SrNiTeO6 in P312, #149, +3.6% biaxial (0001) strain at constant perpendicular cell length
functional: r2SCAN+rVV10
strain energy: 34.11 meV per atom
mean in-plane normal stress in the tension-positive convention: 10.80 GPa

SrPtZn2Ga intermetallic in Imm2, #44
functional: r2SCAN meta-GGA
ρ_calc: 7.986 g/cc
mean nearest-neighbor separation: 2.691 angstrom
a-axis lattice constant: 4.271 angstrom
unit-cell parameter b: 4.384 angstrom
lattice parameter c: 10.73 angstrom
average of the 5 shortest interatomic distances from the Pt site: 2.545 angstrom

LaFe2P2 (lanthanum iron phosphide) in I4/mmm, #139, pressurized to 6 GPa
functional: vdW-DF2
computed E_gap: 0.00 eV
expt.: LaFe2P2 (I4/mmm) at ambient pressure: band gap = 0 eV (a metal, no gap)

ScIrRhSi2 (scandium iridium rhodium silicide) in I-4m2, #119
functional: rSCAN
E_form: -1.07 eV per atom

Sc2GaAlN4 (scandium gallium aluminum nitride) in I-4, #82
functional: MACE-MPA-0 (machine-learned potential)
remark: without LO-TO splitting
highest Γ-point phonon frequency: 612 cm^-1

CoNi2CuAl4 in Pmmm
functional: DFT (PBEsol)
E_form: -0.54 eV per atom

HfZrTi2N4 (hafnium zirconium titanium nitride) in Pmm2, #25
functional: SevenNet-l3i5 (machine-learned potential)
volume per atom: 10.7 Å³ per atom

Au5In intermetallic in P-6m2, #187
functional: DFT (PBEsol)
bulk modulus B: 142 GPa

rock-salt lead(II) telluride
functional: SG4
ne − no: 0.000

CaVZnF6 (calcium vanadium zinc fluoride) in P312, #149, under biaxial strain of +1.2% in the (0001) plane
functional: DFT (PBEsol)
computed E_gap: 0.45 eV

TlBiS2 in R3m
functional: BEEF-vdW
volume per atom: 29.0 Å³ per atom
expt.: TlBiS2 (R-3m): volume = 26.59 Å³/atom (295 K, diffraction)

Ta3Nb4 in I4/mmm, -2.4% biaxial strain in the (001) plane
functional: r2SCAN meta-GGA
volume per atom: 17.7 Å³ per atom

alpha-PbO2-type GeO2 in Pbcn, +1.5% shear strain between [010] and [100]
functional: TPSSh
computed min. direct gap: 3.315 eV
expt.: unstrained GeO2 (rutile, P42/mnm): band gap = 4.68 eV

NbWMo2 intermetallic in F-43m, #216
functional: LAK
computed E_gap: 0.00 eV

MgCd4SSe4 in Imm2, #44
functional: CAM-B3LYP
computed E_gap: 4.36 eV

zinc-blende CdTe in F-43m, at 1 GPa
functional: DD-r2SCANH
computed E_gap: 1.75 eV
expt.: CdTe (F-43m) at ambient pressure: band gap = 1.5 eV (bulk)